r²SCAN run on MoW2GeSi5(010) slab (Cm), 4.6 Å thick layer finished: work function = 4.64 eV
PBE run on zinc blende ZnTe(110) slab, 10.9 Å thick layer finished: ionization energy = 5.19 eV; vs experimental value: ionisation energy 5.76 eV ((110) face)
PBEsol run on TiO2 (Pnma), (010) surface, 5.7 Å film finished: electron affinity = 4.50 eV; vs experimental value: TiO2 (phase not stated): electron affinity 4.1 eV (from conduction band minimum versus vacuum)
PBE run on MnKS2(001) slab (C2/c), 12.2 Å thick layer finished: mean distance to the nearest neighbour = 2.451 Å, distance between the film's outermost nuclei = 11.47 Å, shortest distance between two atoms = 2.116 Å
PBEsol0 run on Hf5S2Se8 (P3m1), selenium-site antimony (site 2 of 8), doped with 12.5% antimony (remark: doubtful) finished: net spin moment of the cell = 0.000 μB, largest spin moment on one atom = 0.000 μB
PBE run on ZrHfGe2O8 (I-4), neutral missing germanium atom (site 1 of 2), 24-site supercell finished: net spin moment of the cell = 4 μB
PBE run on Zn5S3Se2 (Cm), neutral missing zinc atom (site 5 of 5), 30-site supercell (remark: doubtful) finished: net spin moment of the cell = 0.331 μB, largest spin moment on one atom = 0.040 μB
PET-OMat-S (machine-learned potential) run on CdAg3 (P63/mmc) finished: volume = 18.6 Å³ per atom
PBE+D3(BJ) run on MoSSe (P63mc), 2D sheet, 4-layer (remark: doubtful) finished: work function = 3.60 eV
vdW-DF2 run on NbTaS2Se2 (P3m1) (remark: doubtful) finished: density of states within about 0.4 eV of the Fermi level = 0.673 states/eV per atom
PBE run on FeCo2, (0001) film, about 12 Å thick ({111} on the underlying cubic axes), with Pt for the outermost Co finished: work function = 5.12 eV
MACE-MPA-0 (machine-learned potential) run on CrB-type NbB (Cmcm), (001) surface, 7.9 Å film finished: surface energy = 2.90 J/m²
PBEsol run on Ni2KSe2 (I4/mmm), neutral missing nickel atom, vs. pure elements, 25 atoms/cell finished: formation energy = 0.34 eV
MEAM (force field) run on FeSi-type PtAl(001) slab, 4.9 Å thick layer (remark: doubtful) finished: surface energy = 1.24 J/m²
WC run on cubic titanium(II) hydride(110) slab, 7.7 Å thick layer (remark: doubtful: it includes the strain energy of another functional's geometry) finished: surface energy = 1.84 J/m²
SCAN run on Ti3Ag2TeP6O24 (R3) finished: hole mass (harmonic mean over directions) = 3.958 m_e
PBE run on AgCo(11-20) slab (P-6m2), 6.8 Å thick layer finished: surface energy = 0.98 J/m²
SCAN run on SnGeSe2 (Pmc21), 2D sheet, 2-layer finished: hole mass (harmonic mean over directions) = 0.246 m_e
PBEsol run on MoW (Cmmm), molybdenum-site niobium, doped with 25% niobium finished: density of states within about 0.4 eV of the Fermi level = 0.488 states/eV per atom
PBEsol run on Ta2AgLiO6 (R3), neutral missing oxygen atom (4-fold site), 40-site supercell finished: mean outward shift of the defect site's first shell of neighbours = -0.158 Å, largest shift of a host atom = 0.810 Å
PBEsol run on Al2In3P3As2 (Cm) finished: formation energy = -0.32 eV per atom
r2SCAN+D3(BJ) run on Ga4Te3Se (P-3m1), tellurium-site bismuth (site 3 of 3), 1 in every 18 substituted finished: calculated widest gap near the Fermi level = 0.456 eV, calculated gap between filled and empty levels = 0.000 eV
PBE run on NaLiTa2O6 (R3) finished: lattice constant a = 5.399 Å, lattice constant c = 13.89 Å
PBEsol run on SrBa4, (100)-cut slab, ~11 Å slab cut parallel to {210} of the cubic parent structure, with La occupying the outermost Ba sites finished: work function = 2.64 eV